{"formula": "GeSiO4", "sg": "C2", "case": "on the lattice of SnSiO4", "xc": "HSE06@PBE", "calculated band gap Eg [eV]": 6.00}
{"formula": "TaScS2", "sg": "P-6m2", "xc": "PW91", "calculated band gap Eg [eV]": 0.00}
{"formula": "MgSiO3 ilmenite", "xc": "HSE", "calculated band gap Eg [eV]": 8.45, "measured": "MgSiO3 (enstatite, Pbca): band gap 8.8 eV (300 K, normal-incidence specular reflectance)"}
{"formula": "anatase HfO2", "sg": "I41/amd, #141", "xc": "WC", "calculated band gap Eg [eV]": 4.32, "measured": "HfO2 (amorphous): band gap 5.7 eV (electron energy loss spectroscopy)"}
{"formula": "HfTa3Si4", "sg": "Pmmn", "xc": "GGA-PBEsol", "calculated band gap Eg [eV]": 0.00}
{"formula": "sodium chloride NaCl", "sg": "P63mc, #186", "case": "on the lattice of AgCl", "xc": "HSE06@PBE", "calculated band gap Eg [eV]": 6.59, "measured": "unstrained NaCl (Fm-3m): band gap 8.6 eV (298 K)"}
{"formula": "zinc-blende SiGe", "sg": "F-43m", "case": "+1.5% biaxial strain in the (001) plane", "xc": "r²SCAN", "calculated band gap Eg [eV]": 0.52, "measured": "Si0.5Ge0.5 (alloy, amorphous): optical gap 1.45 eV (film, hydrogenated a-Si,Ge:H, about 50 at.% Ge, glow discharge, Tauc plot)"}
{"formula": "gallium aluminum arsenide GaAl3As4", "sg": "Cm, #8", "case": "+3% shear strain between [001] and [010]", "xc": "HSE06@PBE", "calculated band gap Eg [eV]": 1.66, "measured": "unstrained Ga0.25Al0.75As (alloy, F-43m): band gap 2.0 eV (300 K, indirect, Schottky barrier photoresponse)"}
{"formula": "MgSnGe2O7", "sg": "C2, #5", "xc": "mBJ", "calculated band gap Eg [eV]": 4.75}
{"formula": "NbRuCoAl intermetallic", "sg": "P4mm, #99", "case": "+2% uniaxial strain along [001]", "xc": "GGA-PBE", "calculated band gap Eg [eV]": 0.00}
{"formula": "lead tin zirconium oxide PbSnZr2O6", "sg": "P4/mmm, #123", "xc": "HSE06@PBE", "calculated band gap Eg [eV]": 3.10}
{"formula": "WSSe", "sg": "P-3m1, #164", "case": "+4.5% shear strain between [1-100] and [11-20]", "xc": "GLLB-SC", "calculated band gap Eg [eV]": 1.12, "measured": "WSSe (P3m1): optical gap 1.84 eV (film, 1 layer, photoluminescence band centre)"}